DFT results

When TaMo3S8 (Imm2, orthorhombic) (-0.5% uniaxial strain along [010]) is calculated with PBE+D3(BJ), the lattice constant a is 3.191 Å, the lattice constant b is 23.77 Å, the lattice constant c is 5.531 Å, the density is 5.740 g/cm³, the mean distance to the nearest neighbour is 2.409 Å and the shortest distance from Mo to its first shell of neighbours is 2.406 Å. When Hf3SiO8 (P2/m, monoclinic) (at 4 GPa) is calculated with PBEsol, the lattice constant a is 4.619 Å, the lattice constant b is 3.104 Å, the lattice constant c is 9.316 Å, the density is 8.602 g/cm³, the mean distance to the nearest neighbour is 1.941 Å and the shortest distance from O to its first shell of neighbours is 1.714 Å. When TiVMoN3 (P3m1) (at 4.5 GPa) is calculated with PBE, the lattice constant a is 2.936 Å, the lattice constant c is 7.513 Å, the density is 7.011 g/cm³ and the mean distance to the nearest neighbour is 2.083 Å. We ran PBE+U on Ni2CrGa3O8 (P1, triclinic) and found that its lattice constant a is 5.954 Å, its lattice constant b is 5.988 Å and its lattice constant c is 10.34 Å. When NiTaP2 (Pnma) is calculated with PBE, the lattice constant a is 5.427 Å, the lattice constant b is 3.344 Å and the lattice constant c is 12.16 Å. When a 2D sheet of TiSnSSe3 (-2% uniaxial strain along a shortest lattice vector) is calculated with PBE, the lattice constant a is 3.568 Å, the lattice constant b is 6.651 Å, the mean distance to the nearest neighbour is 2.549 Å, the height between the outermost atoms is 3.155 Å, the shortest distance from Sn to its first shell of neighbours is 2.675 Å and the longest distance from Sn to its first shell of neighbours is 2.830 Å. When ordered MoTiSi1.5Ge0.5 (Pm, monoclinic) (+1% biaxial strain in the (001) plane) is calculated with PBEsol, the lattice constant a is 5.159 Å, the lattice constant b is 2.981 Å, the lattice constant c is 7.783 Å, the density is 6.167 g/cm³, the mean distance to the nearest neighbour is 2.558 Å and the shortest distance from Ge to its first shell of neighbours is 2.593 Å. When Ba4BiAs (Cmcm, orthorhombic) (+1.5% biaxial strain in the (100) plane) is calculated with PBE, the lattice constant a is 7.319 Å, the lattice constant b is 18.90 Å, the lattice constant c is 7.536 Å, the density is 5.310 g/cm³, the mean distance to the nearest neighbour is 3.526 Å and the shortest distance from Ba to its first shell of neighbours is 3.459 Å. We ran r2SCAN+rVV10 on WV3SeTe7 (Pm, monoclinic) (-1% biaxial strain in the (001) plane) and found that its lattice constant a is 6.283 Å, its lattice constant b is 3.417 Å, its lattice constant c is 13.36 Å, its density is 7.579 g/cm³, its mean distance to the nearest neighbour is 2.652 Å and its shortest distance from Te to its first shell of neighbours is 2.626 Å. When PtNiGe2 (Pmc21) (+1% uniaxial strain along [001]) is calculated with PBE, the lattice constant a is 3.592 Å, the lattice constant b is 6.055 Å, the lattice constant c is 5.640 Å, the density is 10.80 g/cm³, the mean distance to the nearest neighbour is 2.428 Å and the shortest distance from Pt to its first shell of neighbours is 2.471 Å. We ran PBEsol on gray tin (elemental tin) and found that its lattice constant a is 6.523 Å, its density is 5.683 g/cm³ and its mean distance to the nearest neighbour is 2.824 Å. When it is measured, a = 6.504 Å (cubic) and the density is 5.75 g/cm³ (grey tin, 293 K). We ran PBE on Pd3Ni3Mn2N2 (P4mm) (+1.6% uniaxial strain along [001]) and found that its lattice constant a is 3.966 Å, its lattice constant c is 8.037 Å, its density is 8.319 g/cm³, its mean distance to the nearest neighbour is 2.089 Å, its shortest distance from N to its first shell of neighbours is 1.808 Å and its longest distance from N to its first shell of neighbours is 2.378 Å. When Ba2LaTaO6 (C2/m, monoclinic) (-2% biaxial strain in the (001) plane) is calculated with PBEsol, the lattice constant a is 10.27 Å, the lattice constant b is 5.939 Å, the lattice constant c is 6.187 Å, the density is 7.321 g/cm³, the mean distance to the nearest neighbour is 2.177 Å and the shortest distance from O to its first shell of neighbours is 1.995 Å. When Na3Ag2F5 (Immm, orthorhombic) (-1% uniaxial strain along [001]) is calculated with PBE, the lattice constant a is 3.394 Å, the lattice constant b is 4.868 Å, the lattice constant c is 17.28 Å, the density is 4.417 g/cm³, the mean distance to the nearest neighbour is 2.373 Å and the shortest distance from Na to its first shell of neighbours is 2.305 Å. We ran PBE+U on Rb4MnFe3F12 (Cmmm, orthorhombic) and found that its lattice constant a is 8.600 Å, its lattice constant b is 16.76 Å and its lattice constant c is 4.302 Å. We ran PBE+D3(BJ) on ordered Sb2S1.5Te1.5 (C2/m, monoclinic) (+2% biaxial strain in the (001) plane) and found that its lattice constant a is 20.54 Å, its lattice constant b is 4.154 Å, its lattice constant c is 6.814 Å, its density is 5.543 g/cm³, its mean distance to the nearest neighbour is 2.771 Å and its shortest distance from Sb to its first shell of neighbours is 2.583 Å. We ran PBEsol on GdRu2Ge2 (I4/mmm) and found that its lattice constant a is 4.212 Å, its lattice constant c is 9.850 Å, its density is 9.592 g/cm³, its mean distance to the nearest neighbour is 2.581 Å, its shortest distance from Gd to its first shell of neighbours is 3.240 Å and its longest distance from Gd to its first shell of neighbours is 3.646 Å. As measured, it has a = 4.232, c = 9.88 Å (single crystal, 300 K, single-crystal X-ray diffraction). When ordered Ga0.125Al0.875N (Cm, monoclinic) is calculated with PBEsol, the lattice constant a is 11.39 Å, the lattice constant b is 3.122 Å, the lattice constant c is 10.81 Å, the density is 3.638 g/cm³, the mean distance to the nearest neighbour is 1.894 Å and the β of the conventional cell is 118.3 °. When ZrWS4 (P-6m2, hexagonal) is calculated with PBE+D3(BJ), the lattice constant a is 3.329 Å, the lattice constant c is 12.06 Å, the density is 5.786 g/cm³, the mean distance to the nearest neighbour is 2.484 Å, the shortest distance from S to its first shell of neighbours is 2.447 Å and the longest distance from S to its first shell of neighbours is 2.521 Å. We ran PBE+U on Li12EuZn (Fm-3c, cubic) and found that its lattice constant a is 13.50 Å. When β-Fe2PO5 (I41/amd) is calculated with r2SCAN, the lattice constant a is 5.340 Å, the lattice constant c is 12.49 Å, the density is 4.152 g/cm³, the mean distance to the nearest neighbour is 1.726 Å, the shortest distance from Fe to its first shell of neighbours is 2.054 Å and the longest distance from Fe to its first shell of neighbours is 2.060 Å. In the lab, it shows a = 5.336, c = 12.457 Å (293 K, diffraction). In the lab, Fe2PO5 (α, Pnma) shows a density of 4.039 g/cm³ (single crystal). We ran PBEsol on a sheet of ZrMoSe4 (+1% uniaxial strain in its plane, at right angles to a shortest lattice vector) (remark: doubtful: the cell may not be fully relaxed) and found that its lattice constant a is 3.420 Å, its mean distance to the nearest neighbour is 2.570 Å, its height between the outermost atoms is 3.458 Å, its shortest distance from Zr to its first shell of neighbours is 2.637 Å, its longest distance from Zr to its first shell of neighbours is 2.727 Å and its transverse strain in the plane is -0.219 %. We ran PBEsol on PtNiSi2 (Pmn21) (-1% uniaxial strain along [100]) and found that its lattice constant a is 3.462 Å, its lattice constant b is 5.364 Å, its lattice constant c is 5.780 Å, its density is 9.591 g/cm³, its mean distance to the nearest neighbour is 2.343 Å and its shortest distance from Ni to its first shell of neighbours is 2.344 Å. When ordered Hf0.25Zr0.5Ti0.25O2 (Cmm2, orthorhombic) (-3% biaxial strain in the (001) plane) is calculated with r2SCAN, the lattice constant a is 6.559 Å, the lattice constant b is 6.570 Å, the lattice constant c is 6.493 Å, the density is 6.371 g/cm³, the mean distance to the nearest neighbour is 1.991 Å and the shortest distance from O to its first shell of neighbours is 1.939 Å. When MgZrH3 (Cmcm) is calculated with PBEsol, the lattice constant a is 3.217 Å, the lattice constant b is 12.15 Å, the lattice constant c is 5.255 Å, the density is 3.832 g/cm³ and the mean distance to the nearest neighbour is 1.968 Å. We ran PBE on Ba3HfTi2O9 (P4mm) (-1.2% biaxial strain in the (001) plane) and found that its lattice constant a is 4.047 Å, its lattice constant c is 12.57 Å, its density is 6.695 g/cm³, its mean distance to the nearest neighbour is 2.140 Å, its shortest distance from O to its first shell of neighbours is 1.844 Å and its longest distance from O to its first shell of neighbours is 2.216 Å. We ran PBE on LaZn2InAs (P4/nmm, tetragonal) and found that its lattice constant a is 4.705 Å, its lattice constant c is 10.09 Å, its density is 6.833 g/cm³ and its mean distance to the nearest neighbour is 2.765 Å. When anhydrous calcium sulfate (CaSO4) (F-43m, cubic) (+1% uniaxial strain along [111]) is calculated with PBE, the lattice constant a is 8.530 Å, the density is 1.457 g/cm³, the mean distance to the nearest neighbour is 1.604 Å, the shortest distance from O to its first shell of neighbours is 1.483 Å, the longest distance from O to its first shell of neighbours is 1.484 Å and the mean transverse strain is -0.417 %. In experiments on unstrained CaSO4 (Cmcm), the density is 2.96 g/cm³ (anhydrous). When ordered ScTaAl1.5Ga0.5Si2 (C2, monoclinic) (-1% biaxial strain in the (001) plane) is calculated with PBE, the lattice constant a is 9.016 Å, the lattice constant b is 8.534 Å, the lattice constant c is 5.107 Å, the density is 6.043 g/cm³, the mean distance to the nearest neighbour is 2.662 Å and the shortest distance from Ga to its first shell of neighbours is 2.676 Å. When Pt2AuAg (P2/m, monoclinic) (-1.5% biaxial strain in the (001) plane) is calculated with PBEsol, the lattice constant a is 4.761 Å, the lattice constant b is 2.743 Å, the lattice constant c is 5.012 Å, the density is 18.61 g/cm³, the mean distance to the nearest neighbour is 2.743 Å and the shortest distance from Au to its first shell of neighbours is 2.743 Å. We ran PBE on Ni3Cu3Sn2 (R-3m, rhombohedral) and found that its lattice constant a is 4.250 Å, its lattice constant c is 21.10 Å, its density is 9.117 g/cm³ and its mean distance to the nearest neighbour is 2.590 Å. We ran PBE on Co5Cu (P-6m2, hexagonal) (-1.5% biaxial strain in the (0001) plane) and found that its lattice constant a is 2.459 Å, its lattice constant c is 12.35 Å, its density is 9.192 g/cm³, its mean distance to the nearest neighbour is 2.449 Å, its shortest distance from Co to its first shell of neighbours is 2.443 Å and its longest distance from Co to its first shell of neighbours is 2.579 Å.